First-principles data

OFR2 run on manganese(II) nitride (I4/mmm), (001) plane strained biaxially by -1% (remark: not the ground state) finished: density of states within about 0.2 eV of the Fermi energy = 0.618 states/eV per atom, spin polarization near EF = -48.30 %, max. atomic spin moment ms = 2.857 μB [experiment: unstrained Mn3N2 (I4/mmm): ordered moment 3.4 μB (for Mn, 11 K, neutron powder diffraction)]
HSE06+D3(BJ) run on WNb2S3Se3 (P3m1) finished: density of states within about 0.2 eV of the Fermi energy = 0.398 states/eV per atom
HSE06 hybrid DFT run on Y3Pd2In3 (P-62m), -2.4% biaxial strain in the (0001) plane (remark: doubtful) finished: density of states within about 0.2 eV of the Fermi energy = 0.494 states/eV per atom, elastic strain energy = 11.45 meV/atom
HSE06+D3(BJ) run on Nb2CSe2 (P-3m1) finished: density of states within about 0.2 eV of the Fermi energy = 0.167 states/eV per atom
DFT (PBEsol) run on CaLa2TiP4 (P2/m), fixed CaY2TiP4 cell finished: density of states within about 0.2 eV of the Fermi energy = 0.235 states/eV per atom
r2SCAN meta-GGA run on HfSn2 (P6_422) finished: density of states within about 0.2 eV of the Fermi energy = 0.375 states/eV per atom
AM05 run on InVF6 (Fm-3m) (remark: doubtful: the average over energy may be far from the value at the Fermi level itself, and can even change the other way) finished: density of states within about 0.2 eV of the Fermi energy = 1.008 states/eV per atom
DFT (PBEsol) run on Al4GaN4As (I-4m2) (remark: doubtful) finished: density of states within about 0.2 eV of the Fermi energy = 0.127 states/eV per atom
r2SCAN meta-GGA run on Ru3PtNi2 (P3m1) finished: density of states within about 0.2 eV of the Fermi energy = 1.011 states/eV per atom, spin polarization near EF = -43.79 %, max. atomic spin moment ms = 0.976 μB, local orbital moment on the most magnetic species = 0.058 μB
DFT (PBEsol) run on manganese(III) sulfide (R-3c), (0001) plane strained biaxially by -0.5% finished: density of states within about 0.2 eV of the Fermi energy = 0.544 states/eV per atom, max. atomic spin moment ms = 2.047 μB, elastic strain energy = 0.463 meV/atom, mean biaxial stress (tension positive) = -0.879 GPa
DFT-LDA run on VMnFeZn (F-43m) (remark: doubtful: the cell isn't fully relaxed) finished: density of states within about 0.2 eV of the Fermi energy = 0.573 states/eV per atom, Fermi-surface average of vF = 2.525 10⁵ m/s, max. atomic spin moment ms = 0.001 μB
HSE06 hybrid DFT run on Y2RePt3Si4 (P-4m2) finished: density of states within about 0.2 eV of the Fermi energy = 0.267 states/eV per atom